First-principles data

## triiron boride (010) (Pnma, orthorhombic), film 13.0 angstroms in thickness
r²SCAN results
remark: doubtful
workfunction: 3.65 eV

## BaMgGe (Cmcm, orthorhombic)
HSE results
computed VBM–CBM gap: 0.25 eV

## RuIr3 (11-20) (R-3m, rhombohedral), film 8.1 angstroms in thickness
optB86b-vdW results
computed VBM–CBM gap: 0.00 eV

## ordered Na2AgI0.5Cl2.5 (C2/m, monoclinic)
GGA-PBEsol results
electron effective mass m*: 0.34 m_0

## Ir4Al (101) (I4/m, tetragonal), film 9.7 angstroms in thickness
optPBE-vdW results
mean density of states in a window of roughly ±0.2 eV centred on EF: 0.984 states/eV per atom

## Ca2Cu3Zn (P6_3/mmc, hexagonal)
HSE results
computed VBM–CBM gap: 0.00 eV

## BaAgSbSe3 (P2_1/m, monoclinic)
BLYP results
remark: doubtful: it includes the strain energy of another functional's geometry
formation energy per atom: -0.75 eV atom⁻¹

## MoGeO2 (11-20) (R-3m, rhombohedral), film 8.4 angstroms in thickness
GGA-PBEsol results
workfunction: 3.78 eV

## Ag4Sn2Se5 (10-11) (R-3m, rhombohedral), film 7.2 angstroms in thickness
r²SCAN results
workfunction: 5.30 eV

## CaY2Cu (P4/mmm)
HSEsol+SOC results
mean density of states in a window of roughly ±0.2 eV centred on EF: 0.637 states/eV per atom
average electron speed at the Fermi level: 3.720 10⁵ m/s

## Ca3Mg2In3 (Immm)
r²SCAN results
formation energy per atom: -0.39 eV atom⁻¹

## CaCu2O2 (I4_1/amd, tetragonal), substitutional Co impurity at the Cu site (Co_Cu), 25% Co substitution
r²SCAN results
unit-cell parameter c: 9.115 Å
average of the 2 shortest interatomic distances from the doping site: 1.832 Å
relative change in volume per atom: 5.682 %

## La3Se2S (P-3m1, trigonal), neutral S-site vacancy (V_S), pure-element reservoirs, 24-atom supercell
PET-OMat-S (machine-learned potential) results
E_f: 4.77 eV

## Be4CdTe5 (100) (I-4m2, tetragonal), film 4.1 angstroms in thickness
HISS+SOC results
electron affinity χ: 2.62 eV

## TaMoN (P4/nmm, tetragonal), substitutional Na impurity at the Ta site (Na_Ta), 1 out of 8
r²SCAN results
substitution energy E_sub: 1.71 eV

## Bi2Te3-type indium(III) telluride, 2D form, 2-layer stack
optB88-vdW results
workfunction: 5.37 eV

## AuCu (001) (I4_1/amd, tetragonal), film 12.0 angstroms in thickness
rev-vdW-DF2 results
computed VBM–CBM gap: 0.00 eV

## Hf4C2AsTe (P-6m2, hexagonal)
SevenNet-l3i5 (machine-learned potential) results
bulk elastic modulus: 167 GPa

## alpha-lithium iridate (010), film 8.4 angstroms in thickness
HISS+SOC results
computed VBM–CBM gap: 1.48 eV
measured: bulk Li2IrO3 (C2/m): band gap 0.34 eV (optical conductivity onset)

## Co4PtNi2 (R3m, rhombohedral)
DFT-LDA results
computed VBM–CBM gap: 0.00 eV

## AgCd2AlS4 (I-42m, tetragonal)
RS-DDH results
computed widest gap in the density of states around EF: 2.726 eV
computed gap between the highest occupied and lowest unoccupied levels: 2.726 eV

## rubidium calcium fluoride (P4/mbm, tetragonal)
PET-MAD-S 1.6 (machine-learned potential) results
formation energy per atom: -3.75 eV atom⁻¹

## CaPd2Au4 (101) (I4/mmm, tetragonal), film 4.2 angstroms in thickness
r2SCAN+SOC results
workfunction: 5.08 eV

## ordered Rb0.8K0.2F (001) (I4/m, tetragonal), film 11.1 angstroms in thickness
HSE results
avg. NN distance rNN: 2.748 Å
distance between the top and bottom atomic planes of the slab: 8.477 Å
closest atom–atom distance: 2.681 Å